DFT results

Experiment gives LaC2 (I4/mmm) at ambient pressure a volume of 16.95 Å³/atom (diffraction).
Task: estimate the DFT (PBEsol) result for tetragonal lanthanum dicarbide (P = 4 GPa).
Answer: atomic volume 16 A^3/atom

Measurements on SrO (Fm-3m) find a volume of 17.19 Å³/atom (298 K, diffraction).
Q: What does rigid-ion Morse (force field) give for NaCl-type strontium oxide?
A: The atomic volume is 17 A^3/atom.

Q: What does DFT (PBEsol) give for monoclinic CdHgS2 (#8)?
A: The formation energy from the elements is -0.4 eV/atom.

Task: estimate the PBE+D3(BJ) result for antifluorite potassium telluride.
Answer: electron band mass 0.28 m0

Experimentally, ZnS (P63mc) has a = 3.81, c = 12.46 Å (4H). Experimentally, ZnS (phase not stated) has a density of 4.08 g/cm³ (CVD material).
Task: estimate the DFT (PBEsol) result for 4H-zinc sulphide.
Answer: lattice parameter a 3.787 angstrom, c 12.40 angstrom, crystallographic density D_x 4.204 g/cm^3 and mean distance to the closest neighbouring atom 2.320 angstrom

Task: estimate the DFT (PBEsol) result for Ti2InN (P63/mmc).
Answer: atomic volume 14 A^3/atom

Q: What does PET-OMAD-S (machine-learned potential) give for NbV (Pm-3m)?
A: The atomic volume is 15 A^3/atom.

Experimentally, Tl (P63/mmc) has a volume of 28.04 Å³/atom (5 K, diffraction).
Q: What does DFT (PBEsol) give for hcp thallium?
A: The atomic volume is 29 A^3/atom.